DFT results

* rhombohedral ordered Ba₀.₅Sr₀.₅Se₀.₅Te₀.₅ in R3m: WC ΘD (elastic) 213.9 K
* Cs2SeSO5 in P1: r²SCAN ΘD (elastic) 137.9 K
* orthorhombic ordered AlP₀.₈Sb₀.₂ in Imm2: PET-MAD-S 1.6 (machine-learned potential) ΘD (elastic) 450.7 K
* B5As2Sb3 in Imm2: PET-OMat-S (machine-learned potential) ΘD (elastic) 512.6 K
* monoclinic BiPb₂Cd₂As₃ in C2: GGA-PBEsol ΘD (elastic) 152.5 K
* monoclinic FeRbTe₂ in C2/c: MACE-MPA-0 (machine-learned potential) ΘD (elastic) 103.1 K
* tetragonal ordered CsMgP₀.₅Sb₀.₅ in P4mm: GGA-PBEsol ΘD (elastic) 202.3 K
* trigonal RhCdTlBr₆ in P312: GGA-PBEsol ΘD (elastic) 122.7 K
* cubic ordered Sr₀.₅Ca₀.₅Au in Fm-3m: GGA-PBEsol ΘD (elastic) 171.2 K
* monoclinic Al₅Ni₂Ru₃ in P2/m: GGA-PBEsol ΘD (elastic) 572.6 K
* rhombohedral GaLaSe₂ in R-3m: WC ΘD (elastic) 220.3 K
* rhombohedral ordered In₀.₈Ga₀.₂P₀.₂Sb₀.₈ in R3m: GGA-PBEsol ΘD (elastic) 214.7 K
* tetragonal AlTlLi₂Se₄ in I-4: GGA-PBEsol ΘD (elastic) 197.2 K
* orthorhombic Pd₂SrAs₂ in Fmmm: GGA-PBEsol ΘD (elastic) 272.2 K [experiment: Pd2SrAs2 (ThCr2Si2-type, collapsed tetragonal, I4/mmm): Debye temperature = 298 K (single crystal, calorimetric, low-temperature heat capacity)]
* trigonal GaGeSb in P-3m1: HSE06 ΘD (elastic) 287.3 K
* tetragonal ordered In₀.₅Ga₀.₂₅Al₀.₂₅Sb in I-4: LDA ΘD (elastic) 237.5 K
* hexagonal RuW₂N in P-6m2: GGA-PBEsol ΘD (elastic) 465.7 K
* monoclinic BiAgBaS₃ in P2₁/m: MACE-MPA-0+D3(BJ) (machine-learned potential) ΘD (elastic) 218.4 K
* trigonal SnRbP in P3m1: GGA-PBEsol ΘD (elastic) 211.5 K
* monoclinic Sc₃Na₂CsSe₆ in Cm: GGA-PBEsol ΘD (elastic) 246.3 K
* rhombohedral ordered Na₀.₅Li₀.₅SnBr₃ in R3: HISS+SOC ΘD (elastic) 108.5 K
* orthorhombic Nb₂SrO₆ in Pbam: GGA-PBEsol ΘD (elastic) 462.1 K
* Ba2Ir2AgRhB4 in C222: GGA-PBEsol ΘD (elastic) 316.5 K
* In4AlP3Sb2 in Imm2: PET-OMat-S (machine-learned potential) ΘD (elastic) 254.4 K